Computed values

Q: What does DFT (PBE) give for Lu4OsFe6Ge6 [Im-3m]?
A: The unit-cell edge length a is 8.099 Å.

Task: estimate the DFT-LDA result for silica [P2₁3] (remark: doubtful).
Answer: unit-cell edge length a 7.020 Å
As measured, it has a = 7.16 Å (β-cristobalite).

Q: What does PBE+D3(BJ) give for TiCl4 [P2/c] (-2.4% biaxial strain in the (001) plane)?
A: The unit-cell edge length a is 5.966 Å, the unit-cell parameter b is 7.042 Å, the unit-cell parameter c is 5.931 Å, the mass per unit volume is 2.597 g/cm3, the ⟨d_NN⟩ is 2.256 Å and the minimum distance from Cl to its nearest neighbors is 2.187 Å.
In the lab, unstrained TiCl4 (P21/c) shows a density of 2.06 g/cm³ (solid).

Task: estimate the DFT (PBEsol) result for PdNiIn₃ [P3m1] (uniaxial [0001] strain of +0.75%).
Answer: unit-cell edge length a 4.430 Å, unit-cell parameter c 5.466 Å, mass per unit volume 9.107 g/cm3, ⟨d_NN⟩ 2.690 Å, minimum distance from In to its nearest neighbors 2.640 Å and longest center-to-vertex distance in the In coordination polyhedron 3.306 Å

Task: estimate the DFT (PBEsol) result for Mn₂FePtNi₁₂ [Pmmm] (ε_biax = -1% in the (010) plane).
Answer: unit-cell edge length a 3.481 Å, unit-cell parameter b 7.148 Å, unit-cell parameter c 7.012 Å, mass per unit volume 10.14 g/cm3, ⟨d_NN⟩ 2.459 Å and minimum distance from Fe to its nearest neighbors 2.451 Å

Task: estimate the DFT (PBE) result for PtPdSi2 [P21/m].
Answer: unit-cell edge length a 5.628 Å, unit-cell parameter b 3.572 Å, unit-cell parameter c 6.057 Å, mass per unit volume 9.754 g/cm3 and ⟨d_NN⟩ 2.447 Å

Q: What does DFT (PBE) give for W₂Mo [Fmmm]?
A: The unit-cell edge length a is 3.176 Å, the unit-cell parameter b is 4.507 Å, the unit-cell parameter c is 13.45 Å, the mass per unit volume is 15.99 g/cm3, the ⟨d_NN⟩ is 2.745 Å and the minimum distance from W to its nearest neighbors is 2.745 Å.

Task: estimate the DFT (PBE) result for PtTl₂ [I4/mcm].
Answer: unit-cell edge length a 7.043 Å, unit-cell parameter c 5.658 Å, mass per unit volume 14.29 g/cm3 and ⟨d_NN⟩ 2.942 Å
In experiments on it, a = 6.822, c = 5.563 Å (CuAl2 type).

Q: What does DFT (PBEsol) give for La2NiTiS6 [Fm-3m]?
A: The unit-cell edge length a is 9.148 Å, the mass per unit volume is 5.004 g/cm3 and the ⟨d_NN⟩ is 2.446 Å.

Task: estimate the PBE+D3(BJ) result for ordered W₀.₅Mo₀.₅Te₂ [P2₁/m] (uniaxial [100] strain of +2.4%).
Answer: unit-cell edge length a 6.448 Å, unit-cell parameter b 3.446 Å, unit-cell parameter c 13.26 Å, mass per unit volume 8.943 g/cm3, ⟨d_NN⟩ 2.730 Å and minimum distance from Te to its nearest neighbors 2.692 Å

Task: estimate the DFT (PBEsol) result for Ge3Si [P3m1] (-0.5% uniaxial strain along [0001]).
Answer: unit-cell edge length a 3.950 Å, unit-cell parameter c 6.476 Å, mass per unit volume 4.668 g/cm3, ⟨d_NN⟩ 2.411 Å, minimum distance from Si to its nearest neighbors 2.403 Å and longest center-to-vertex distance in the Si coordination polyhedron 2.409 Å

Task: estimate the DFT (PBEsol) result for yttrium niobate [P2/c] (ε_biax = +1% in the (010) plane).
Answer: unit-cell edge length a 5.141 Å, unit-cell parameter b 5.345 Å, unit-cell parameter c 5.333 Å, mass per unit volume 5.602 g/cm3, ⟨d_NN⟩ 1.974 Å and minimum distance from Y to its nearest neighbors 2.321 Å
In the lab, unstrained YNbO4 (β-fergusonite, C2/c) shows a density of 5.57 g/cm³ (calculated from cell).

Q: What does DFT (PBEsol) give for Ti₄AgCu₃ [Amm2] (ε_biax = +2% in the (001) plane)?
A: The unit-cell edge length a is 3.173 Å, the unit-cell parameter b is 6.376 Å, the unit-cell parameter c is 11.65 Å, the mass per unit volume is 6.904 g/cm3, the ⟨d_NN⟩ is 2.615 Å and the minimum distance from Ag to its nearest neighbors is 2.686 Å.

Task: estimate the DFT (PBEsol) result for TaW₆Mo [P2/m] (ε_biax = +1% in the (001) plane).
Answer: unit-cell edge length a 2.769 Å, unit-cell parameter b 4.522 Å, unit-cell parameter c 10.29 Å, mass per unit volume 17.85 g/cm3, ⟨d_NN⟩ 2.707 Å and minimum distance from Ta to its nearest neighbors 2.756 Å

Q: What does DFT (PBEsol) give for Li₄NbO₄ [I4/m] (ε_biax = +1.5% in the (001) plane)?
A: The unit-cell edge length a is 7.744 Å, the unit-cell parameter c is 3.219 Å, the mass per unit volume is 3.177 g/cm3, the ⟨d_NN⟩ is 1.936 Å, the minimum distance from Li to its nearest neighbors is 1.936 Å and the longest center-to-vertex distance in the Li coordination polyhedron is 2.050 Å.

Q: What does DFT (PBEsol) give for Sb₂GaPAs₂ [Immm] (at 2 GPa)?
A: The unit-cell edge length a is 3.893 Å, the unit-cell parameter b is 5.569 Å, the unit-cell parameter c is 11.58 Å, the mass per unit volume is 6.536 g/cm3, the ⟨d_NN⟩ is 2.684 Å and the mean distance between the antimony site and the 6 closest atoms is 2.787 Å.

Task: estimate the rev-vdW-DF2 result for α-germanium selenide [Pnma] (ε_biax = -2% in the (100) plane).
Answer: unit-cell edge length a 11.14 Å, unit-cell parameter b 3.820 Å, unit-cell parameter c 4.284 Å, mass per unit volume 5.523 g/cm3, ⟨d_NN⟩ 2.590 Å and minimum distance from Ge to its nearest neighbors 2.590 Å
In experiments on GeSe (Pnma), a = 10.79, b = 3.82, c = 4.38 Å (diffraction, on the paper's own axes). In experiments on unstrained GeSe (Pnma), the density is 5.6 g/cm³.

Task: estimate the PBE+U result for SrFeNiO₄ [Cm].
Answer: unit-cell edge length a 18.82 Å, unit-cell parameter b 8.141 Å, unit-cell parameter c 5.283 Å and β (conventional cell) 90.10 deg

Q: What does DFT (PBE) give for AuCu₂Ti [F-43m]?
A: The unit-cell edge length a is 6.166 Å, the mass per unit volume is 10.54 g/cm3 and the ⟨d_NN⟩ is 2.670 Å.

Task: estimate the DFT (PBEsol) result for a sheet of MoS2.
Answer: unit-cell edge length a 3.140 Å, ⟨d_NN⟩ 2.391 Å and distance between the outermost atomic planes 3.118 Å

Task: estimate the DFT (PBEsol) result for ordered W₀.₅Mo₀.₅O₃ [P4mm] (ε_biax = -0.8% in the (001) plane).
Answer: unit-cell edge length a 5.262 Å, unit-cell parameter c 3.995 Å, mass per unit volume 5.642 g/cm3, ⟨d_NN⟩ 1.809 Å, longest center-to-vertex distance in the Mo coordination polyhedron 1.880 Å and out-of-plane strain ε_⊥ for the (001) orientation 0.799 %

Q: What does DFT (PBE) give for AuCuIn [P3m1]?
A: The unit-cell edge length a is 4.483 Å, the mass per unit volume is 11.51 g/cm3 and the ⟨d_NN⟩ is 2.719 Å.

Q: What does DFT (PBEsol) give for HfZrTiN₃ [P3m1] (uniaxial [0001] strain of +1%)?
A: The unit-cell edge length a is 3.128 Å, the unit-cell parameter c is 7.712 Å, the mass per unit volume is 9.137 g/cm3, the ⟨d_NN⟩ is 2.193 Å, the minimum distance from Zr to its nearest neighbors is 2.253 Å and the longest center-to-vertex distance in the Zr coordination polyhedron is 2.285 Å.

Task: estimate the DFT (PBE) result for stumpflite (PtSb).
Answer: unit-cell edge length a 4.222 Å, unit-cell parameter c 5.543 Å, mass per unit volume 12.30 g/cm3 and ⟨d_NN⟩ 2.788 Å
In experiments on it, a = 4.13, c = 5.482 Å (NiAs type).

Task: estimate the DFT (PBEsol) result for ordered ZnSe₀.₄Te₀.₆ [R3m] (ε_biax = -2.4% in the (0001) plane).
Answer: unit-cell edge length a 4.077 Å, unit-cell parameter c 51.83 Å, mass per unit volume 5.793 g/cm3, ⟨d_NN⟩ 2.505 Å, minimum distance from Te to its nearest neighbors 2.563 Å and longest center-to-vertex distance in the Te coordination polyhedron 2.622 Å

Task: estimate the DFT (PBE) result for HfZr3O8 [P-4m2] (-3% uniaxial strain along [001]).
Answer: unit-cell edge length a 3.628 Å, unit-cell parameter c 10.23 Å, mass per unit volume 7.157 g/cm3, ⟨d_NN⟩ 2.088 Å, minimum distance from O to its nearest neighbors 2.085 Å and longest center-to-vertex distance in the O coordination polyhedron 2.091 Å

Q: What does DFT (PBEsol) give for ZrTaCu₂ [P4mm]?
A: The unit-cell edge length a is 4.454 Å, the unit-cell parameter c is 9.483 Å, the mass per unit volume is 10.57 g/cm3, the ⟨d_NN⟩ is 2.690 Å, the minimum distance from Cu to its nearest neighbors is 2.634 Å and the longest center-to-vertex distance in the Cu coordination polyhedron is 3.444 Å.

Q: What does DFT (PBE) give for SnGeSTe [Cm] (-3% uniaxial strain along [010])?
A: The unit-cell edge length a is 7.602 Å, the unit-cell parameter b is 4.061 Å, the unit-cell parameter c is 7.283 Å, the mass per unit volume is 5.409 g/cm3, the ⟨d_NN⟩ is 2.687 Å and the minimum distance from S to its nearest neighbors is 2.611 Å.

Q: What does r2SCAN meta-GGA give for CuNiSe2 [P3m1] (-2% biaxial strain in the (0001) plane)?
A: The unit-cell edge length a is 3.730 Å, the unit-cell parameter c is 17.82 Å, the mass per unit volume is 6.498 g/cm3, the ⟨d_NN⟩ is 2.319 Å, the minimum distance from Ni to its nearest neighbors is 2.293 Å and the longest center-to-vertex distance in the Ni coordination polyhedron is 2.585 Å.

Q: What does DFT (PBE) give for ordered GaAs₀.₂₅Sb₀.₇₅ [P3m1]?
A: The unit-cell edge length a is 4.303 Å, the unit-cell parameter c is 14.18 Å, the mass per unit volume is 5.252 g/cm3 and the ⟨d_NN⟩ is 2.612 Å.

Q: What does DFT (PBE) give for YCr₆Ge₅Si [Cmcm]?
A: The unit-cell edge length a is 8.276 Å, the unit-cell parameter b is 17.60 Å and the unit-cell parameter c is 5.088 Å.

Q: What does DFT (PBE) give for AgInOS [P3m1] (at 4 GPa)?
A: The unit-cell edge length a is 3.699 Å, the unit-cell parameter c is 6.459 Å, the mass per unit volume is 5.875 g/cm3, the ⟨d_NN⟩ is 2.293 Å, the minimum distance from O to its nearest neighbors is 2.192 Å and the longest center-to-vertex distance in the O coordination polyhedron is 2.369 Å.